Calculated properties

NaO₉Rb₂Ta₃ in P-3m1, fixed K₂NaTa₃O₉ cell
functional: DFT-PBEsol
remark: doubtful
mh* (harmonic average over directions): 1.448 m_0

C₃H₃BrN₂O₃ in P2₁/m, +0.5% (001) biaxial strain
functional: rVV10
remark: doubtful
mh* (harmonic average over directions): 2.940 m_0

AlCdF₅ in Immm
functional: TM
remark: doubtful
mh* (harmonic average over directions): 4.168 m_0

Cl₃RbSr in P4/mbm
functional: DFT (r2SCAN)
remark: doubtful
mh* (harmonic average over directions): 1.792 m_0

ordered KTa₀.₅Nb₀.₅O₃ in Cm, +1% [001] uniaxial strain
functional: r2SCAN+D3(BJ)-ATM
remark: doubtful
mh* (harmonic average over directions): 1.652 m_0

C₂H₉N₄O₄Bi in Cc
functional: r2SCAN+rVV10
mh* (harmonic average over directions): 3.018 m_0

CTe₂ (carbon ditelluride) in Pbcn, at p = 0.5 GPa
functional: rSCAN
mh* (harmonic average over directions): 0.319 m_0

Li2HgSiSSe3 in P1, P1 order with 50% unlike pairs
functional: DFT (r2SCAN)
remark: doubtful
mh* (harmonic average over directions): 0.813 m_0

Al₄As₃CdSbSe in Pm, under biaxial strain of +2.25% in the (100) plane, other dimensions fixed
functional: DFT (r2SCAN)
mh* (harmonic average over directions): 0.296 m_0
E_strain: 12.09 meV per atom
average in-plane stress (tensile positive): 3.328 GPa

Na₃PO₄ (tribasic sodium phosphate) in I-42m, fixed Ag₃PO₄ cell
functional: AM05
mh* (harmonic average over directions): 4.934 m_0

BaCaHN in P6₃mc
functional: TM
remark: doubtful
mh* (harmonic average over directions): 1.832 m_0

Ag₂MgSSnTe₃ in Cc
functional: DFT (r2SCAN)
mh* (harmonic average over directions): 0.275 m_0
Hill shear modulus: 13.17 GPa
polycrystalline Young's modulus (Hill): 35.71 GPa
Poisson's ratio (Voigt–Reuss–Hill average): 0.356
longitudinal wave velocity of the polycrystalline aggregate: 3.363 km/s

CsPbBr₃ (cesium lead tribromide) in P4/mbm, -2% [001] uniaxial strain
functional: DFT (r2SCAN)
mh* (harmonic average over directions): 0.221 m_0
E_strain: 2.349 meV per atom
longitudinal stress in uniaxial tension (+) or compression (−): -0.912 GPa
measured: unstrained CsPbBr3 (Pnma): hole mass = 0.24 m_e (single crystal, angle-resolved photoelectron spectroscopy)

CsI₅Mg₂ in C2
functional: HSE12+SOC
remark: doubtful
mh* (harmonic average over directions): 1.235 m_0

C8H8Br4 in P21/c, +2.25% biaxial strain in the (001) plane, other dimensions held
functional: rVV10
mh* (harmonic average over directions): 1.581 m_0
E_strain: 1.240 meV per atom
average in-plane stress (tensile positive): 0.654 GPa

ordered Ga₀.₂Al₀.₈P₀.₈As₀.₂ in R3m, shear strain of +2.4% between the [0001] and [11-20] directions
functional: DFT (LDA)
mh* (harmonic average over directions): 0.311 m_0

2H-tin(IV) sulfide in P-3m1, shear strain of +1.2% between the [1-100] and [11-20] directions
functional: TASK
remark: doubtful
mh* (harmonic average over directions): 1.683 m_0

Bi₆O₈Te in R-3
functional: LAK
remark: doubtful
mh* (harmonic average over directions): 1.316 m_0

Ga₂Se₆Zn₃ in R3
functional: LDA (VWN)
mh* (harmonic average over directions): 0.693 m_0

ZrMoWO8 in Cm, -0.75% uniaxial strain along [010]
functional: GLLB-SC
remark: doubtful
mh* (harmonic average over directions): 2.416 m_0

O₄Rb₃Tc in I-42m, +2% [100] uniaxial strain
functional: mBJ
remark: doubtful
mh* (harmonic average over directions): 8.751 m_0

Al₂BCu₄InS₈ in C2
functional: TM
mh* (harmonic average over directions): 0.899 m_0

BiFe₂NbO₆ in R3
functional: HLE17
remark: doubtful
mh* (harmonic average over directions): 5.483 m_0

C₂N₄O₄S₃ in C2/c, -3% (001) biaxial strain
functional: DFT (LDA)
mh* (harmonic average over directions): 6.080 m_0

Ca₂SSb₂Sr₂ in I4/mmm
functional: WC
mh* (harmonic average over directions): 0.320 m_0

Sc₂O₃ (scandium(III) oxide) in Pbca, +2.4% (100) biaxial strain
functional: hybrid DFT (HSE06)
remark: doubtful
mh* (harmonic average over directions): 1.323 m_0

Li3AcAs2 in P-3m1
functional: MGGAC
mh* (harmonic average over directions): 0.412 m_0

Bi₂InO₆Y in Pc
functional: DFT-PBEsol
remark: doubtful
mh* (harmonic average over directions): 1.880 m_0

S₇SeSn₃Ti in R3m, -1% [0001] uniaxial strain
functional: DFT (r2SCAN)
remark: doubtful
mh* (harmonic average over directions): 0.920 m_0

Al₂F₈Hf in C2/m, +2% (010) biaxial strain
functional: DFT-PBEsol
mh* (harmonic average over directions): 1.825 m_0
E_strain: 4.346 meV per atom
average in-plane stress (tensile positive): 2.862 GPa

AsCaIZn in R-3m, shear strain of +3.6% between the [1-100] and [0001] directions
functional: SOGGA
mh* (harmonic average over directions): 0.271 m_0

ordered Hf₀.₁₂₅Ti₀.₈₇₅O₂ in P1, -1% [001] uniaxial strain
functional: DFT-PBEsol
mh* (harmonic average over directions): 1.555 m_0
E_strain: 0.602 meV per atom
longitudinal stress in uniaxial tension (+) or compression (−): -1.584 GPa